Computed values

Ti₂InC MAX phase, ε_biax = +1% in the (0001) plane / DFT (PBEsol) / lattice constant a: 3.139 Å / cell length c: 13.97 Å / density: 6.202 g/cm3 / average nearest-neighbor distance: 2.339 Å / shortest bond length from Ti to its first coordination sphere: 2.117 Å / longest Ti bond length in the first coordination shell: 2.117 Å [measured: unstrained Ti2InC (MAX phase, P63/mmc): a = 3.13, c = 14.06 Å; unstrained Ti2InC (P63/mmc): density = 6.19 g/cm³ (X-ray diffraction)]
alpha-B in R3̄m, rhombohedral, ε_biax = -3% in the (0001) plane / DFT (PBEsol) / lattice constant a: 4.727 Å / cell length c: 12.56 Å / density: 2.660 g/cm3 / average nearest-neighbor distance: 1.699 Å / shortest bond length from B to its first coordination sphere: 1.657 Å / longest B bond length in the first coordination shell: 1.901 Å [measured: unstrained B (R-12 (rhombohedral), R-3m): density = 2.46 g/cm³ (single crystal); unstrained B (R-3m): a = 4.907, c = 12.566 Å (X-ray diffraction)]
tetragonal CdAs₂ in I4₁22, tetragonal, at p = 0.5 GPa / DFT (PBEsol) / lattice constant a: 7.918 Å / cell length c: 4.668 Å / density: 5.952 g/cm3 / average nearest-neighbor distance: 2.528 Å / shortest bond length from Cd to its first coordination sphere: 2.681 Å / longest Cd bond length in the first coordination shell: 2.681 Å [measured: CdAs2 (tetragonal, I4122) at ambient pressure: a = 7.95, c = 4.68 Å, density = 5.88 g/cm³]
stishovite (SiO₂) / DFT (PBEsol) / lattice constant a: 4.186 Å / cell length c: 2.675 Å / density: 4.257 g/cm3 / average nearest-neighbor distance: 1.763 Å / shortest interatomic distance involving Si: 1.763 Å [measured: a = 4.179, c = 2.665 Å (powder), density = 4.287 g/cm³ (stishovite, X-ray density)]
B2PSb in P-4m2, at 2 GPa / DFT (PBEsol) / lattice constant a: 3.415 Å / cell length c: 4.896 Å / density: 5.071 g/cm3 / average nearest-neighbor distance: 2.055 Å / shortest bond length from Sb to its first coordination sphere: 2.208 Å / longest Sb bond length in the first coordination shell: 2.208 Å
monoclinic TaAs₂ in C2/m, monoclinic / DFT (PBEsol) / lattice constant a: 9.345 Å / cell length b: 3.372 Å / cell length c: 7.754 Å / density: 10.35 g/cm3 / average nearest-neighbor distance: 2.595 Å / lattice angle β of the conventional cell: 119.7 degrees [measured: a = 9.343, b = 3.386, c = 7.762 Å (monoclinic C2/m, X-ray powder diffraction, on the paper's own axes), density = 10.34 g/cm³ (NbAs2 type, X-ray density, X-ray diffraction)]
TiHfCN in P4/mmm / DFT (PBEsol) / lattice constant a: 3.109 Å / cell length c: 4.447 Å / density: 9.749 g/cm3 / average nearest-neighbor distance: 2.198 Å
TaNbMo2 in P2/m / DFT (PBEsol) / lattice constant a: 2.795 Å / cell length b: 4.459 Å / cell length c: 5.308 Å / density: 11.85 g/cm3 / average nearest-neighbor distance: 2.742 Å / lattice angle β of the conventional cell: 99.45 degrees
MgZnO2 in R-3m, +1.5% biaxial strain in the (0001) plane / DFT (PBEsol) / lattice constant a: 3.051 Å / cell length c: 14.48 Å / density: 5.192 g/cm3 / average nearest-neighbor distance: 2.127 Å / shortest bond length from O to its first coordination sphere: 2.119 Å / longest O bond length in the first coordination shell: 2.152 Å
fcc La in Fm-3m / DFT (PBEsol) / lattice constant a: 5.129 Å / density: 6.837 g/cm3 / average nearest-neighbor distance: 3.627 Å [measured: a = 5.296 Å (β fcc, phase stable above 330 C), density = 6.17 g/cm³ (β (cubic))]
tetragonal Na₂PtH₄ in I4/mmm, tetragonal, ε_biax = -1% in the (001) plane / DFT (PBEsol) / lattice constant a: 5.140 Å / cell length c: 6.681 Å / density: 4.611 g/cm3 / average nearest-neighbor distance: 1.884 Å / shortest bond length from Na to its first coordination sphere: 2.474 Å / longest Na bond length in the first coordination shell: 2.474 Å [measured: unstrained Na2PtH4 (I4/mmm): a = 5.274, c = 6.788 Å (powder diffraction)]
zinc-blende GaAs in F4̄3m, cubic / DFT (PBEsol) / lattice constant a: 5.690 Å / density: 5.215 g/cm3 / average nearest-neighbor distance: 2.464 Å / shortest bond length from Ga to its first coordination sphere: 2.464 Å / longest Ga bond length in the first coordination shell: 2.464 Å [measured: a = 5.653 Å (cubic zinc blende, XRD peak at bulk reference position), density = 5.32 g/cm³ (semi-insulating)]
fluorite-type CoSi₂, at p = 15 GPa / DFT (PBEsol) / lattice constant a: 5.196 Å / density: 5.451 g/cm3 / average nearest-neighbor distance: 2.250 Å / shortest bond length from Si to its first coordination sphere: 2.250 Å / longest Si bond length in the first coordination shell: 2.250 Å / ΔV/V: -6.439 % [measured: CoSi2 (cubic, Fm-3m) at ambient pressure: density = 4.95 g/cm³; CoSi2 (fluorite, Fm-3m) at ambient pressure: a = 5.36 Å (298 K)]
rock-salt SrO in Fm-3m, +1% biaxial strain in the (111) plane / DFT (PBEsol) / lattice constant a: 5.157 Å / density: 5.020 g/cm3 / average nearest-neighbor distance: 2.578 Å / shortest bond length from O to its first coordination sphere: 2.578 Å / longest O bond length in the first coordination shell: 2.578 Å / out-of-plane strain ε⊥ for the (111) orientation: -0.682 % [measured: unstrained SrO (cubic, Fm-3m): a = 5.16 Å, density = 5.05 g/cm³]
wurtzite CdSe in P6₃mc, hexagonal, at p = 1.5 GPa / DFT (PBEsol) / lattice constant a: 4.269 Å / cell length c: 6.971 Å / density: 5.778 g/cm3 / average nearest-neighbor distance: 2.613 Å / shortest bond length from Cd to its first coordination sphere: 2.613 Å / longest Cd bond length in the first coordination shell: 2.617 Å [measured: CdSe (P63mc) at ambient pressure: a = 6.05 Å; CdSe (hexagonal, P63mc) at ambient pressure: density = 5.655 g/cm³ (single crystal, 298 K)]
trigonal K₂PdC₂ in P3̄m1, trigonal / DFT (PBEsol) / lattice constant a: 5.092 Å / cell length c: 5.225 Å / density: 2.953 g/cm3 / average nearest-neighbor distance: 2.098 Å / shortest bond length from Pd to its first coordination sphere: 1.977 Å / longest Pd bond length in the first coordination shell: 1.977 Å [measured: a = 5.106 Å (298 K, neutron powder diffraction)]
rhombohedral ScAlN₂ in R3m, rhombohedral / DFT (PBEsol) / lattice constant a: 3.249 Å / cell length c: 16.18 Å / density: 3.366 g/cm3 / average nearest-neighbor distance: 1.948 Å / shortest bond length from Al to its first coordination sphere: 1.896 Å / longest Al bond length in the first coordination shell: 1.968 Å
TiAl3-type TaGa₃, ε_biax = +2.4% in the (001) plane / DFT (PBEsol) / lattice constant a: 3.867 Å / cell length c: 8.529 Å / density: 10.16 g/cm3 / average nearest-neighbor distance: 2.734 Å / shortest bond length from Ta to its first coordination sphere: 2.734 Å / longest Ta bond length in the first coordination shell: 2.878 Å [measured: unstrained TaGa3 (D022, I4/mmm): a = 3.796, c = 8.704 Å]
2H-SnS₂ in P3̄m1, trigonal, ε_biax = -1% in the (0001) plane / PBE+D3(BJ) / lattice constant a: 3.636 Å / cell length c: 5.844 Å / density: 4.537 g/cm3 / average nearest-neighbor distance: 2.576 Å / shortest bond length from S to its first coordination sphere: 2.576 Å / longest S bond length in the first coordination shell: 2.576 Å [measured: unstrained SnS2 (berndtite C6, P-3m1): a = 3.639, c = 5.868 Å; unstrained SnS2 (hexagonal, P-3m1): density = 4.51 g/cm³]
cubic Cr in Im3̄m, cubic, at p = 6 GPa / DFT (PBEsol) / lattice constant a: 2.793 Å / density: 7.924 g/cm3 / average nearest-neighbor distance: 2.419 Å / shortest bond length from Cr to its first coordination sphere: 2.419 Å / longest Cr bond length in the first coordination shell: 2.419 Å / ΔV/V: -2.013 % [measured: Cr (Im-3m) at ambient pressure: a = 2.88 Å; Cr (bcc, Im-3m) at ambient pressure: density = 7.2 g/cm³ (293 K)]
α-Li₂O / DFT (PBEsol) / lattice constant a: 4.581 Å / density: 2.064 g/cm3 / average nearest-neighbor distance: 1.984 Å / average distance from Li to its 4 nearest neighbors: 1.984 Å [measured: a = 4.628 Å (antifluorite), density = 2010 kg/m³ (298 K, theoretical density)]
wurtzite GaN in P6₃mc, hexagonal, ε_[0001] = -1%, uniaxial / DFT (PBEsol) / lattice constant a: 3.188 Å / cell length c: 5.132 Å / density: 6.157 g/cm3 / average nearest-neighbor distance: 1.943 Å / shortest bond length from Ga to its first coordination sphere: 1.943 Å / longest Ga bond length in the first coordination shell: 1.943 Å [measured: unstrained GaN (wurtzite, P63mc): a = 3.19, c = 5.189 Å (298 K), density = 6.1 g/cm³ (300 K)]
tetragonal BaO₂, at p = 7.5 GPa / DFT (PBEsol) / lattice constant a: 3.679 Å / density: 6.323 g/cm3 / average nearest-neighbor distance: 1.829 Å / shortest bond length from O to its first coordination sphere: 1.468 Å / longest O bond length in the first coordination shell: 1.468 Å / ΔV/V: -7.498 % [measured: BaO2 (C11, I4/mmm) at ambient pressure: a = 3.806, c = 6.841 Å; BaO2 (tetragonal, I4/mmm) at ambient pressure: density = 5.43 g/cm³]
trigonal MgZnSe₂ in P3m1, trigonal, ε_biax = +2% in the (0001) plane / DFT (PBEsol) / lattice constant a: 4.167 Å / cell length c: 6.607 Å / density: 4.138 g/cm3 / average nearest-neighbor distance: 2.491 Å / shortest bond length from Zn to its first coordination sphere: 2.450 Å / longest Zn bond length in the first coordination shell: 2.514 Å